First-principles data

PBEsol gives Mg2CdZnS4 [P3m1] (+1.2% biaxial strain in the (0001) plane) a volume per atom of 22.5 Å³ per atom.

SevenNet-l3i5 (machine-learned potential) gives ordered Hf0.25Zr0.25Ti0.5O2 [P-42m] a volume per atom of 10.8 Å³ per atom.

r2SCAN gives Mo3Al4 [I4/mmm] an elastic constant C33 of 255.6 GPa, an elastic constant C44 of 121.1 GPa and a VRH Poisson's ratio of 0.307.

r2SCAN predicts that Zr4Ti2MoBi [Amm2] has an E_f of -0.06 eV/atom.

SCAN gives TiIn [P4/mmm] a N(E) within ~0.2 eV of EF of 1.125 states/eV per atom and a mean Fermi speed of 2.899 10⁵ m/s.

HSE06 predicts that Nb3W2Mo2 [R-3m] has an E_f of -0.09 eV/atom.

PBEsol gives ordered Hg0.2Mg0.8S [I-4] a calculated VBM–CBM gap of 2.33 eV.

r2SCAN predicts that TaSnSi4CGe5 [R3] (remark: doubtful: it includes the strain energy of another functional's geometry) has an E_f of 0.47 eV/atom.

r2SCAN gives B20 chromium monogermanide (parallel (FM) spin order) (remark: doubtful) a volume per atom of 13.9 Å³ per atom.

r2SCAN gives Mn2Rh3Ge [P-3m1] a total magnetic moment per atom of 1.52 Bohr magnetons per atom.

PBEsol+SOC gives YOs2Ge2 [I4/mmm] a N(E) within ~0.2 eV of EF of 0.669 states/eV per atom.

r2SCAN gives Ta5Ga3 [I4/mcm] (+0.8% (110) biaxial strain) a unit-cell edge length a of 10.23 Å, a unit-cell parameter c of 5.136 Å, a calculated density of 13.77 g cm⁻³, a mean distance to the closest neighbouring atom of 2.672 Å, a smallest first-neighbour distance of gallium of 2.568 Å and a maximum distance from Ga to its first-shell neighbors of 2.968 Å. In the lab, unstrained Ta5Ga3 (I4/mcm) shows a = 10.22, c = 5.112 Å (single crystal, 293 K, single-crystal X-ray diffraction).

PET-OMat-S (machine-learned potential) predicts that HfTi2Fe3Rh3Ga3 [Imm2] has a bulk modulus B of 189 GPa.

MACE-MPA-0 (machine-learned potential) gives Ru7Ir [P-6m2] a volume per atom of 13.9 Å³ per atom.

r2SCAN predicts that InAu2Bi [Pmma] has a N(E) within ~0.4 eV of EF of 0.377 states/eV per atom and a relative energy E_rel (reference: Pmmn ordering) of 27.43 meV per atom.

PBEsol gives Li2MgCdAs2 [P-4m2] a calculated minimum direct energy gap of 0.773 eV.